Computed values

ZnNi$_4$Sc (F-43m, #216)
functional: DFT (PBEsol)
volume: 12.3 Å³ per atom

Pd5Sn (Cmmm)
functional: rMS-RPBEl
remark: doubtful: it includes the strain energy of another functional's geometry
formation energy: -0.37 eV per atom

MnCo3Ga2 (Cmmm)
functional: WC
remark: doubtful: it includes the strain energy of another functional's geometry
formation energy: -0.22 eV per atom

GaAlNp (P6/mmm, #191), (1+1) SL
functional: HSE12s
N(E) within ~0.4 eV of E$_F$: 0.453 states/eV per atom
electron spin polarization in an energy window around E$_F$: 10.32 %
largest local spin magnetic moment μ$_{spin}$: 3.812 μB

PdPtB (Pmn21), 1 + 1 superlattice
functional: r2SCAN meta-GGA
mass density: 13.36 g/cc
nearest-neighbor distance averaged over all atoms: 2.120 Å
lattice constant a: 3.217 Å
unit-cell parameter b: 4.452 Å
length of lattice vector c: 5.423 Å
mean nearest-neighbour (NN) distance of palladium for a coordination number of 3: 2.184 Å

aluminum antimonide (AlSb) (P4$_2$/mnm, #136)
functional: r2SCAN meta-GGA
volume: 31.1 Å³ per atom
expt.: AlSb (F-43m): volume = 28.86 Å³/atom (diffraction)

ZrSe (Cmcm, #63)
functional: PET-OMAD-S (machine-learned potential)
formation energy: -1.40 eV per atom

Ru$_4$HgCdP$_2$ (C2/m, #12), (2+2) SL
functional: BEEF-vdW
remark: doubtful: it includes the strain energy of another functional's geometry
formation energy: -0.18 eV per atom